DFT results

AlScBiN3 (space group No. 156); PET-MAD-S 1.6 (machine-learned potential) (remark: without LO-TO splitting); highest Γ-point phonon frequency: 628 cm^-1
Cu2Co (space group No. 164), using the PtCu2 cell parameters; GGA-PBE (remark: without LO-TO splitting); highest Γ-point phonon frequency: 193 cm^-1
4H-SiC (space group P63mc), +1.2% biaxial strain in the (0001) plane; non-SCC DFTB (tight binding) (remark: without LO-TO splitting); highest Γ-point phonon frequency: 780 cm^-1; vs experiment: unstrained SiC (3C (zinc blende), F-43m): highest zone-centre phonon = 797.5 cm⁻¹ (292 K, FTIR reflectance)
HgZnTe2 (space group R3m), -1.2% biaxial strain in the (0001) plane; PET-MAD-S 1.6 (machine-learned potential) (remark: without LO-TO splitting); highest Γ-point phonon frequency: 173 cm^-1
aluminum nitride (space group No. 225), +1.6% (111) biaxial strain, out-of-plane dimension fixed; MEAM (force field) (remark: without LO-TO splitting); highest Γ-point phonon frequency: 400 cm^-1; vs experiment: AlN (F-43m): highest zone-centre phonon = 646 cm⁻¹ (film, infrared spectroscopic ellipsometry)
CrW2O9 (space group No. 164); MACE-MPA-0 (machine-learned potential) (remark: without LO-TO splitting); highest Γ-point phonon frequency: 972 cm^-1
ordered AlSe0.5S0.5 (space group No. 187), under biaxial strain of +1.6% in the (0001) plane; PBE+D3(BJ) (remark: without LO-TO splitting); highest Γ-point phonon frequency: 474 cm^-1
vanadium monoboride (space group No. 225); DFT-LDA (remark: without LO-TO splitting); highest Γ-point phonon frequency: 663 cm^-1
ordered In0.5Ga0.5Se0.25Te0.75 (space group No. 42), under biaxial strain of +2.4% in the (001) plane; GGA-PBE (remark: without LO-TO splitting); highest Γ-point phonon frequency: 229 cm^-1
GeSi3 (space group P3m1), -2.4% biaxial strain in the (0001) plane; GGA-PBE (remark: without LO-TO splitting); highest Γ-point phonon frequency: 509 cm^-1; vs experiment: Si0.75Ge0.25 (diamond-type random alloy, Fd-3m): highest zone-centre phonon = 502 cm⁻¹ (film, 300 K, Raman scattering)
tiemannite (mercuric selenide); r²SCAN (remark: without LO-TO splitting); highest Γ-point phonon frequency: 115 cm^-1; vs experiment: highest zone-centre phonon = 133 cm⁻¹ (90 K, Raman scattering)
CaZrO2Se (space group P4/mmm); GGA-PBEsol (remark: without LO-TO splitting); highest Γ-point phonon frequency: 450 cm^-1
cassiterite (stannic oxide), under biaxial strain of +2.4% in the (110) plane; rigid-ion Morse (force field) (remark: without LO-TO splitting); highest Γ-point phonon frequency: 824 cm^-1; vs experiment: unstrained SnO2 (rutile, P42/mnm): highest zone-centre phonon = 776 cm⁻¹ (single crystal, B2g, Raman)
ordered AlP0.4As0.4Sb0.2 (space group No. 44); GFN1-xTB (tight binding) (remark: without LO-TO splitting); highest Γ-point phonon frequency: 418 cm^-1
B20 iron monosilicide; GGA-PBEsol (remark: without LO-TO splitting); highest Γ-point phonon frequency: 479 cm^-1; vs experiment: highest zone-centre phonon = 436 cm⁻¹ (cubic B20, Raman scattering)
NaNO2 (space group Imm2), +0.8% uniaxial strain along [001]; GGA-PBEsol (remark: without LO-TO splitting); highest Γ-point phonon frequency: 1342 cm^-1; vs experiment: unstrained NaNO2 (Imm2): highest zone-centre phonon = 1327 cm⁻¹ (powder, Raman)
Na3Cl2Br (space group I4/mmm), +1% biaxial strain in the (110) plane; GGA-PBEsol (remark: without LO-TO splitting); highest Γ-point phonon frequency: 193 cm^-1
FeBi2ScO6 (space group No. 146), under biaxial strain of +1.5% in the (0001) plane; GGA-PBEsol (remark: not the ground state; without LO-TO splitting); highest Γ-point phonon frequency: 615 cm^-1
GeSb2S4 (space group No. 119); GGA-PBE (remark: without LO-TO splitting); highest Γ-point phonon frequency: 220 cm^-1
wurtzite zinc telluride (space group No. 186), +1% (0001) biaxial strain, out-of-plane dimension fixed; GGA-PBE (remark: without LO-TO splitting); highest Γ-point phonon frequency: 165 cm^-1; vs experiment: unstrained ZnTe (zinc blende, F-43m): highest zone-centre phonon = 177 cm⁻¹ (single crystal, 300 K, off-resonance Raman)
TlSr (space group No. 221), under biaxial strain of +1.2% in the (001) plane; MACE-MPA-0 (machine-learned potential) (remark: without LO-TO splitting); highest Γ-point phonon frequency: 80 cm^-1
TaZrGe2 (space group No. 47); PET-MAD-S 1.6 (machine-learned potential) (remark: without LO-TO splitting); highest Γ-point phonon frequency: 295 cm^-1
ordered Ge0.5Si0.5O2 (space group No. 65); GGA-PBE (remark: without LO-TO splitting); highest Γ-point phonon frequency: 853 cm^-1
Pb2SSe (space group Pmmn), on the lattice of Sn2SSe; GGA-PBE (remark: without LO-TO splitting); highest Γ-point phonon frequency: 203 cm^-1